DFT results

PET-MAD-S 1.6 (machine-learned potential) run on InAl2AsPSb in #5 finished: cell volume per atom = 25.7 Å³/atom
v2-sregTM run on BaSr3Sb2O in #107 finished: harmonic mean of the directional hole effective masses = 0.280 m_0
PET-OMat-S (machine-learned potential) run on TiMnIr8 in #83 finished: formation energy per atom = -0.30 eV per atom
DFT-r2SCAN run on cubic Laves phase LaMg2 finished: cell volume per atom = 28.3 Å³/atom; vs experiment: volume = 28.49 Å³/atom (295 K, diffraction)
DFT-PBEsol run on Si3P4 in #227 (remark: doubtful) finished: density of states within about 0.4 eV of the Fermi energy = 0.377 states/eV per atom
DFT-r2SCAN run on AgAu3C4N4S4 in Pm finished: ε_∞ (isotropic average) = 4.779, directionally averaged long-wavelength refractive index = 2.186
WC run on Mg4RhCd in #123 finished: calculated E_g = 0.00 eV
DFT-r2SCAN run on A15 Mo3Ir, ε = +2% along [111], all other strain components zero (remark: without LO-TO splitting) finished: maximum zone-center phonon frequency (no LO-TO splitting) = 253 cm⁻¹
DD-RSH-CAM run on Pt2IBr3 in #1, -2% (001) biaxial strain finished: calculated smallest valence-to-conduction band gap at the same k-point = 3.022 eV
DFT-HSE06 run on Mg4RhCu in #97 finished: bulk modulus B_0 = 63 GPa
r2SCAN+D3(BJ)+SOC run on ZrZnBi in #139 finished: cell volume per atom = 22.3 Å³/atom
MS1 run on Ta4Pt in #166 finished: cell volume per atom = 17.0 Å³/atom
mBEEF run on IrSnTe4 in C2/m, +3% uniaxial strain along [001] finished: density of states within about 0.2 eV of the Fermi energy = 0.447 states/eV per atom
DFT-r2SCAN run on InAsO4 in #63, in the unit cell of InVO4 finished: average nearest-neighbor distance ⟨d_NN⟩ = 1.760 Å, As-site bond length averaged over the 4 nearest neighbours = 1.700 Å
DFT (LDA) run on CaAgSeI in R-3m finished: lowest zone-centre optic mode frequency (negative when imaginary) = 29.71 cm⁻¹
DFT-r2SCAN run on LaYO3 in #11 finished: bulk modulus B_0 = 129 GPa